Simulation summary

PBE+D3 gives Cu₂PbSiO₄ (Pmmm, no. 47) (remark: doubtful: it includes the strain energy of another functional's geometry) an E_form of -0.89 eV atom⁻¹.
rVV10 predicts that B₂NP (P3̄m1, no. 164) has a density of states within about 0.2 eV of the Fermi energy of 0.098 states/eV per atom.
DFT (LDA) gives Hf2ZrC3 (Cmcm) (-1.6% biaxial strain in the (001) plane) a density of states within about 0.4 eV of the Fermi energy of 0.143 states/eV per atom.
PBE+D3(BJ) gives TaReS2Se2 (P3m1) a density of states within about 0.2 eV of the Fermi energy of 0.759 states/eV per atom.
DFT (r2SCAN) gives ZrTaC2 (P4/mmm) a cell volume per atom of 12.0 Å3/atom.
DFT (PBEsol) gives ScInN₂ (P4/mmm, no. 123) (-2% uniaxial deformation along [110]) a minimum optical phonon frequency ω_min at the Γ point (imaginary modes negative) of 139.8 1/cm.
PET-OMat-S (machine-learned potential) predicts that Ta₂Ag (I4/mcm, no. 140) has a second-order elastic constant C44 of 6.55 GPa and a Hill-averaged Poisson ratio of 0.438.
DFT (PBE) predicts that tetragonal LaOCl (P4/nmm, no. 129) (+3% biaxial strain parallel to (001), zero out-of-plane strain) has a total (electronic + ionic) dielectric constant of 27.4. Experiment gives LaOCl (P4/nmm) a static permittivity of 10.8 (nanostructure, along c).
LAK gives 4H-SiC (P6₃mc, no. 186) (-2% uniaxial deformation along [112̄0]) an energy relative to the unstrained structure of 6.935 meV per atom and a uniaxial stress (tension positive) of -10.71 GPa.
DFT (r2SCAN) predicts that a two-dimensional (2D) nanosheet of HfSeTe has a CBM depth below vacuum of 4.69 eV.
DFT (LDA) gives WReSe₄ (P6̄m2, no. 187) (P = 2 GPa) a net magnetization of 0.00 μ_B/atom.
DFT (LDA) predicts that NbWS₃Te (P3m1, no. 156) has a density of states within about 0.2 eV of the Fermi energy of 0.465 states/eV per atom.
PET-OMat-S+D3(BJ) (machine-learned potential) gives Y2S2Se (P-3m1) a second-order elastic constant C11 of 46.86 GPa, a second-order elastic constant C12 of 27.62 GPa, a second-order elastic constant C13 of 15.86 GPa, a second-order elastic constant C33 of 24.01 GPa and a second-order elastic constant C44 of -5.92 GPa.
DFT (PBE) predicts that InGaPSb (Pmm2, no. 25) (-1.2% (100) biaxial strain) has a cell volume per atom of 27.6 Å3/atom.
DFT (LDA) predicts that Cd2ZnS2Se (P3m1) (+2.25% biaxial strain in the (0001) plane, other dimensions held) has a computed bandgap of 0.46 eV.
DFT (LDA) predicts that Al₂AsSb (P4̄m2, no. 115) has a polycrystalline shear modulus in the Voigt-Reuss-Hill approximation of 36.80 GPa, an aggregate Young's modulus Y (VRH) of 92.67 GPa, a second-order elastic constant C11 of 120.3 GPa, a second-order elastic constant C12 of 25.19 GPa and a second-order elastic constant C13 of 46.98 GPa.
DFT (PBE) gives Au₃PdSn₄ (P2/m, no. 10) a min. Au–1NN distance of 2.848 Å and a distance from gold to the furthest atom in its first coordination sphere of 2.976 Å.
DFT (PBEsol) predicts that TaZrCN (P3m1, no. 156) has a cell volume per atom of 11.7 Å3/atom.
DFT (LDA) gives Cd₇SeSTe₅ (Cm, no. 8) a hole effective mass (harmonic mean over directions) of 0.119 mₑ.
DFT (r2SCAN) gives HfTiO₄ (I4̄m2, no. 119) an E_form of -3.60 eV atom⁻¹. When HfTiO4 (orthorhombic alpha-PbO2 type, disordered, Pbcn) is measured, the formation enthalpy is -2034 kJ/mol (powder, 298 K, oxide-melt solution calorimetry with tabulated oxide enthalpies).
MACE-MPA-0 (machine-learned potential) predicts that GaAl₅N₃As₃ (P3m1, no. 156) (remark: without LO-TO splitting) has an ω_max(Γ) of 726 1/cm.
hybrid DFT (HSE06) gives cubic AlV₂O₄ (initial space group Fd-3m) a maximum site-projected spin moment of 2.241 Bohr magnetons.
MACE-MPA-0 (machine-learned potential) predicts that La₂LuNbO₇ (Ama2, no. 40) has a minimum optical phonon frequency ω_min at the Γ point (imaginary modes negative) of 31.45 1/cm.
WC predicts that CuAu-ordered Ga₂AsP has an electron effective mass m* of 0.07 mₑ.
SevenNet-l3i5 (machine-learned potential) gives LaFeS₃ (Pm3̄m, no. 221) (remark: without LO-TO splitting) an ω_max(Γ) of 273 1/cm.
DFT (PBE) gives SrGaGeH (P3m1, no. 156) (+2% (101̄0) biaxial strain) (remark: without LO-TO splitting) an ω_max(Γ) of 1064 1/cm.
PET-OMat-S (machine-learned potential) predicts that ZrCr₂MoN₄ (P3m1, no. 156) (remark: not the ground state) has a polycrystalline shear modulus in the Voigt-Reuss-Hill approximation of 151.8 GPa, an aggregate Young's modulus Y (VRH) of 373.5 GPa, a second-order elastic constant C11 of 342.6 GPa, a second-order elastic constant C12 of 98.13 GPa, a second-order elastic constant C13 of 186.9 GPa and a second-order elastic constant C33 of 573.6 GPa.
DFT (PBE) predicts that a two-dimensional (2D) nanosheet of SnCl₂ has an average nearest-neighbor distance of 2.891 Å, a z_max − z_min of the atomic positions of 2.988 Å, a length of lattice vector a of 4.287 Å and a mean bond length between the Sn site and its 6 nearest neighbours of 2.891 Å.
DFT (r2SCAN) gives PbHg5S3Se3 (Cm) an E_form of -0.24 eV atom⁻¹.
SevenNet-l3i5 (machine-learned potential) predicts that MgCdZn2O4 (P1) (P1 order with 47% unlike pairs) has a configurational energy (Cm ordering taken as zero) of -7.129 meV per atom.
DFT (LDA) predicts that ZnO (F4̄3m, no. 216) (-1.5% (110) biaxial strain) has an energy relative to the unstrained structure of 3.265 meV per atom and an average in-plane stress (tensile positive) of -2.988 GPa.
DFT (PBEsol) predicts that orthorhombic PtSi (-1% uniaxial deformation along [010]) has a distance from platinum to the furthest atom in its first coordination sphere of 2.896 Å and a ⟨ε⊥⟩ of 0.353 %.